Computed values

formula	space group	system	measured	method	result
2H-tungsten diselenide	P6_3/mmc	+0.5% strain applied along the [11-20] axis	unstrained WSe2 (2H hexagonal, P63/mmc): a = 3.287, c = 12.983 Å (powder, 300 K, synchrotron XRD); unstrained WSe2 (hexagonal, P63/mmc): density 9 g/cm³	r2SCAN+D3(BJ)	cell length a 3.301 Å; c-axis lattice parameter 13.06 Å; density 9.182 g cm⁻³; average distance from each atom to its closest neighbor 2.529 Å; shortest W–neighbor distance in the first coordination shell 2.529 Å; longest W–neighbour distance in the first coordination sphere 2.533 Å
CuInSiS4	I-4	(001)-plane biaxial strain: -1%	-	r2SCAN meta-GGA	cell length a 5.540 Å; c-axis lattice parameter 9.864 Å; density 3.671 g cm⁻³; average distance from each atom to its closest neighbor 2.208 Å; shortest Cu–neighbor distance in the first coordination shell 2.296 Å; longest Cu–neighbour distance in the first coordination sphere 2.296 Å
Ag2In2Se3S	Pm	-1% strain applied along the [010] axis	-	r2SCAN meta-GGA	cell length a 6.022 Å; b-axis length 4.262 Å; c-axis lattice parameter 8.555 Å; density 5.403 g cm⁻³; average distance from each atom to its closest neighbor 2.510 Å; shortest S–neighbor distance in the first coordination shell 2.396 Å
TiZr2Zn3	P4/mmm	-	-	r2SCAN meta-GGA	cell length a 3.239 Å; c-axis lattice parameter 9.883 Å; density 6.828 g cm⁻³; average distance from each atom to its closest neighbor 2.787 Å; avg. distance from Ti to its 8 NNs 2.710 Å
Al2NP	R3m	-	-	r2SCAN meta-GGA	cell length a 3.458 Å; c-axis lattice parameter 17.36 Å; density 2.742 g cm⁻³; average distance from each atom to its closest neighbor 2.025 Å; shortest P–neighbor distance in the first coordination shell 2.244 Å; longest P–neighbour distance in the first coordination sphere 2.337 Å
SrClBr	P4/nmm	-	-	r2SCAN meta-GGA	cell length a 5.098 Å; c-axis lattice parameter 7.192 Å; density 3.607 g cm⁻³; average distance from each atom to its closest neighbor 3.101 Å; avg. distance from Sr to its 8 NNs 3.120 Å
Cs3TlF4	R3m	+1% biaxial strain in the (0001) plane	-	HSE06 hybrid DFT	cell length a 8.630 Å; c-axis lattice parameter 10.29 Å; density 5.097 g cm⁻³; average distance from each atom to its closest neighbor 2.724 Å; shortest Tl–neighbor distance in the first coordination shell 2.430 Å; longest Tl–neighbour distance in the first coordination sphere 2.430 Å
Bi4As2Se3S	Cm	-	-	r2SCAN meta-GGA	cell length a 11.18 Å; b-axis length 4.142 Å; c-axis lattice parameter 13.24 Å; density 7.371 g cm⁻³; average distance from each atom to its closest neighbor 2.632 Å; ∠(a, c) of the conventional cell 112.7 degrees
Ta2NbRu6Pt3	C2/m	at 6 GPa	-	r2SCAN meta-GGA	cell length a 9.411 Å; b-axis length 5.507 Å; c-axis lattice parameter 6.702 Å; density 15.74 g cm⁻³; average distance from each atom to its closest neighbor 2.725 Å; shortest Nb–neighbor distance in the first coordination shell 2.726 Å
CsI2	C2/m	-	-	r2SCAN meta-GGA	cell length a 7.375 Å; b-axis length 7.373 Å; c-axis lattice parameter 12.83 Å; density 3.841 g cm⁻³; average distance from each atom to its closest neighbor 3.345 Å; ∠(a, c) of the conventional cell 106.6 degrees
NaAlSnTeSe3	P1	pressurized to 6 GPa	-	r2SCAN meta-GGA	cell length a 6.399 Å; b-axis length 6.276 Å; c-axis lattice parameter 6.662 Å; density 4.992 g cm⁻³; average distance from each atom to its closest neighbor 2.480 Å; shortest Sn–neighbor distance in the first coordination shell 2.498 Å
InSiTe2S	C2	-	-	r2SCAN+D3(BJ)	cell length a 6.821 Å; b-axis length 11.70 Å; c-axis lattice parameter 7.103 Å; density 5.042 g cm⁻³; average distance from each atom to its closest neighbor 2.406 Å; ∠(a, c) of the conventional cell 91.56 degrees
BaAg2Br8	I422	-	-	GGA-PBEsol	cell length a 7.616 Å; c-axis lattice parameter 11.81 Å; density 4.811 g cm⁻³; average distance from each atom to its closest neighbor 2.578 Å; shortest Ag–neighbor distance in the first coordination shell 2.513 Å; longest Ag–neighbour distance in the first coordination sphere 2.513 Å
CuSnS3	R-3	-0.75% uniaxial strain along [0001]	-	r2SCAN+D3(BJ)	cell length a 6.228 Å; c-axis lattice parameter 18.41 Å; density 4.487 g cm⁻³; average distance from each atom to its closest neighbor 2.256 Å; shortest Sn–neighbor distance in the first coordination shell 2.557 Å; longest Sn–neighbour distance in the first coordination sphere 2.563 Å
VS2	R-3m	+1.6% biaxial strain in the (0001) plane	-	r2SCAN+D3(BJ)	cell length a 3.220 Å; c-axis lattice parameter 17.73 Å; density 3.601 g cm⁻³; average distance from each atom to its closest neighbor 2.349 Å; shortest V–neighbor distance in the first coordination shell 2.349 Å; longest V–neighbour distance in the first coordination sphere 2.349 Å
LaYCo	Immm	-	-	r2SCAN meta-GGA	cell length a 3.618 Å; b-axis length 7.234 Å; c-axis lattice parameter 11.94 Å; density 6.093 g cm⁻³; average distance from each atom to its closest neighbor 2.680 Å; shortest La–neighbor distance in the first coordination shell 2.608 Å